First-principles data

In the lab, SiC (R3m) shows a volume of 10.35 Å³/atom (diffraction). When SiC in P-6m2 is calculated with PBEsol, the volume is 9 Å³ per atom.
When LuScAl2O6 in R3 is calculated with PBEsol (remark: doubtful), the mean electron mass is 3.81 electron masses.